| Crystal | Space group | Case | Method | Result | measured |
|---|---|---|---|---|---|
| Ga2TeSe | - | 2D form, uniaxial strain of +1% parallel to the shortest primitive vector | GGA-PBE | lowest q = 0 optical phonon frequency ν_opt (minus sign if imaginary) 49.75 1/cm | - |
| ZrTiSe4 | P2/m | -1.2% biaxial strain in the (100) plane | PBE+D3(BJ) | energy difference ΔE with respect to the unstrained lattice 2.809 meV per atom; avg. in-plane stress (+ = tension) -1.594 GPa | - |
| orthorhombic LFP | Pnma | +0.5% (001) biaxial strain | PET-OMat-S (machine-learned potential) | average volume per atom 10.8 Å³ per atom | unstrained LiFePO4 (Pnma): volume 10.39 Å³/atom (293 K, diffraction) |
| orthorhombic zirconium titanium silicide (ZrTiSi2) | Pmn21 | under uniaxial strain of -2% in the [001] direction | GGA-PBEsol | computed band gap Eg 0.00 eV | - |
| trigonal cadmium bismuth telluride (CdBi4Te7) | P-3m1 | pressure: 4 GPa | B3LYP | computed band gap Eg 0.89 eV | - |
| rhombohedral bismuth phosphide | R3m | - | GGA-PBE | average volume per atom 26.5 Å³ per atom | - |
| monoclinic yttrium scandium aluminum nitride (YScAlN3) | C2/m | pressure: 3 GPa | GGA-PBEsol | computed lowest direct band-gap energy E_dir 1.024 eV | - |
| rhombohedral MgZnHfSnO6 | R3 | under uniaxial strain of +1.2% in the [0001] direction | SCAN | average volume per atom 11.3 Å³ per atom | - |
| SnSi3C4 | P3m1 | - | GGA-PBE | K0 182 GPa | - |
| TaSi4C2Ge3 | R3m | - | rev-vdW-DF2 | DOS near EF (about ±0.2 eV) 0.348 states/eV per atom | - |
| Cu2ZnSnSe4 | I-42m | +3% biaxial strain in the (001) plane | GGA-PBEsol | energy difference ΔE with respect to the unstrained lattice 7.373 meV per atom; avg. in-plane stress (+ = tension) 1.666 GPa | - |
| monoclinic indium aluminum gallium oxide (In2AlGaO6) | Cm | -0.75% (001) biaxial strain | GGA-PBEsol | maximum distance from O to its first-shell neighbors 1.867 angstrom; perpendicular strain ε⊥ along the (001) normal 0.518 % | - |